Calculated properties

platinum nickel germanide PtNi₂Ge₄ (R3̄m, no. 166)
functional: optPBE-vdW
ΔE_f: -0.26 eV/atom

C₇H₄BrNS (P2₁, no. 4), external pressure of 1.5 GPa
functional: r2SCAN0
calculated minimum direct energy gap: 4.107 eV

LiGa₃As₂Se₂ (P4̄m2, no. 115)
functional: HSE
calculated minimum direct energy gap: 1.619 eV
hole conductivity effective mass (directional harmonic mean): 0.295 m_0

β-GaSe (P63/mmc), +0.5% uniaxial strain along [0001]
functional: HSE06+D3
volume per atom: 25.2 A^3/atom
observed: unstrained GaSe (P63/mmc): volume = 24.24 Å³/atom (diffraction)

La₃Au₃Bi₂AsH₃ (R3, no. 146)
functional: GGA-PBEsol
electron band mass: 1.01 m_0

1T-NbS₂
functional: GFN1-xTB (tight binding)
N(E) within ~0.2 eV of E_F: 1.103 states/eV per atom
Fermi-surface average of v_F: 2.091 10⁵ m/s
Hill shear modulus: 32.54 GPa
polycrystalline Young's modulus (Hill): 85.95 GPa
energy difference ΔE with respect to the P63/mmc phase: 19.33 meV atom⁻¹
Poisson's ratio (Voigt–Reuss–Hill average): 0.321

Ni₂Cu₄Al intermetallic (R3m, no. 160), -2.4% (0001) biaxial strain, out-of-plane dimension fixed
functional: r²SCAN
net spin moment: 0.08 Bohr magnetons per atom

Ca2Ir4ZnSi3 (P-4m2)
functional: r²SCAN
ΔE_f: -0.88 eV/atom